Calculated properties

Formula & Symmetry & Method & Volume [Å³/atom] & measured \\
\hline
tetragonal Al1 Ba1 Sn1 Zn2 & I4mm & DFT-r2SCAN & 24.1 & - \\
Sr5N2SeS & Cm & SG4 & 25.2 & - \\
orthorhombic As1 Cd2 Cs1 Rb1 Sb1 & Imm2 & DFT-r2SCAN & 33.7 & - \\
Sb4SeTe5 & Imm2 & DFT-r2SCAN & 30.9 & - \\
trigonal Si1 Te3 Y1 & P-31m & r²SCAN+D3(BJ) & 33.2 & - \\
NbTeSe & Cm & r²SCAN+D3(BJ)-ATM & 25.2 & - \\
SrBeSbH & P3m1 & r²SCAN+D3(BJ)-ATM & 18.9 & - \\
rhombohedral Cu1 Pt3 & R-3m & DFT-r2SCAN & 14.5 & - \\
Sn2SeTe & Pmm2 & DFT-PBEsol & 29.0 & - \\
tetragonal Mo1 Nb1 O4 & I-4m2 & PET-OMAD-S (machine-learned potential) & 11.2 & - \\
tetragonal Au1 Nb8 & I4/mmm & DFT-r2SCAN & 17.9 & - \\
tetragonal Au5 Co1 & P4/mmm & SevenNet-l3i5 (machine-learned potential) & 16.8 & - \\
monoclinic Cd1 Cu4 Ge2 S2 Se6 Zn1 & Cm & DFT (LDA) & 21.1 & - \\
orthorhombic O4 Si1 Ti1 & Cmmm & PET-OMAD-S (machine-learned potential) & 9.1 & - \\
orthorhombic Mo3 Nb1 & Immm & DFT-r2SCAN & 16.1 & - \\
monoclinic Co1 Fe2 Pt3 & P2/m & SevenNet-0 (machine-learned potential) & 13.8 & - \\
tetragonal Ag4 Ca1 Mg2 & I4/mmm & DFT-PBEsol & 19.7 & - \\
trigonal P2 Se6 Sn3 & P-3 & DFT-PBEsol & 26.4 & - \\
cubic Ga2 O4 Sr1 & Fd-3m & MACE-MPA-0 (machine-learned potential) & 13.1 & Ga2 O4 Sr1 (P21/c): volume = 14.42 Å³/atom (diffraction) \\
tetragonal Br2 K2 O1 Rb2 & I4/mmm & DFT-HSE06 & 33.9 & - \\
tetragonal Bi2 Sn1 Zn1 & I-42d & PET-OMat-S (machine-learned potential) & 36.3 & - \\
orthorhombic Rh5 V1 & Amm2 & r²SCAN+rVV10 & 13.4 & - \\
orthorhombic Bi1 K1 Mg2 Rb1 Sb1 & Imm2 & PET-OMAD-S (machine-learned potential) & 33.1 & - \\
orthorhombic C1 Nb1 V1 & Pnma & DFT-r2SCAN & 12.5 & - \\